First-principles data

| compound | space group | system | experiment | theory | calculated band gap [eV] |
|---|---|---|---|---|---|
| W4S3Se4Te | P3m1 | at 0.5 GPa | - | r²SCAN | 0.60 |
| tetragonal TiWO$_{5}$ | I4mm | in the HfWO$_{5}$ lattice | - | LDA+U | 0.62 |
| Ga2AlN3 | P3m1 | +1% biaxial strain in the (0001) plane | Ga2AlN3 (alloy, P63mc): band gap = 4.09 eV (film, photoluminescence peak) | HSEsol | 3.53 |
| GaB3P4 | P-43m | - | - | GW (G0W0@PBE) | 1.13 |
| tetragonal BaSr$_{2}$Nb$_{3}$O$_{9}$ | P4/mmm | +2.4% biaxial strain parallel to (110) | - | SCAN | 0.00 |
| tetragonal SrC2 | I4/mmm | -3% uniaxial strain along [110] | - | HSE06@PBE | 2.82 |
| tetragonal Sr$_{2}$ZrSnO$_{6}$ | P4/mmm | external pressure of 9 GPa | - | LDA | 2.83 |
| Ga4SbP3 | P-43m | - | - | GW (G0W0@PBE) | 0.88 |
| BiSbCl3I3 | P3 | - | - | HSE06@PBE | 2.87 |
| monoclinic Rb$_{2}$Na$_{2}$Se$_{3}$S$_{3}$ | Cm | - | - | HSE06+D3(BJ) | 1.17 |
| monoclinic Ag$_{2}$PbO$_{2}$ | C2/c | - | - | HSE | 2.26 |
| hexagonal SiO$_{2}$ | P6$_{2}$22 | sheared by +2.25% between the [1$\bar{1}$00] and [11$\bar{2}$0] axes | unstrained SiO2 (amorphous, fused silica): band gap = 9.0 eV (298 K) | HSE06@PBE | 7.48 |
| zincite (ZnO) | - | - | band gap = 3.2 eV (bulk) | B3LYP | 2.89 |
| trigonal ScGe$_{2}$SbTe$_{5}$ | P3m1 | sheared by +3% between the [1$\bar{1}$00] and [0001] axes | - | r2SCANh | 0.71 |
| trigonal YAl$_{4}$BN$_{6}$ | P3m1 | external pressure of 6 GPa | - | HSE06@PBE | 3.98 |
| rhombohedral VGe$_{2}$As | R3m | - | - | LDA | 0.00 |
| 3C-SiC | - | uniaxial ε_[110] = +3.6%, ε$_{⊥}$ = 0 | unstrained SiC (3C, F-43m): band gap = 2.2 eV (bulk) | HSE | 2.25 |
| rhombohedral GeSnPSb | R3m | - | - | PBE+D3(BJ) | 0.00 |
| 2H-MoTe$_{2}$ | P6$_{3}$/mmc | -1% biaxial strain parallel to (0001) | unstrained MoTe2 (2H, P63/mmc): band gap = 1.0 eV (indirect, bulk) | r2SCAN+rVV10 | 0.81 |
| hexagonal NaHgP | P6$_{3}$mc | - | - | r2SCAN+D3(BJ) | 0.00 |
| TiSSe | - | freestanding sheet, in the SnSSe lattice | - | HSEsol | 1.06 |
| monoclinic InCu$_{7}$O$_{4}$ | P2/m | uniaxial ε_[001] = +2%, ε$_{⊥}$ = 0 | - | GGA-PBEsol | 0.00 |
| 1T-WTe$_{2}$ | - | - | WTe2 (1T' monolayer, Pmn21): band gap = 0.06 eV (monolayer, film, doped, ARPES) | WC | 0.00 |
| cubic GaN | - | - | band gap = 3.3 eV (zincblende, low temperature) | GW (G0W0@PBE) | 2.50 |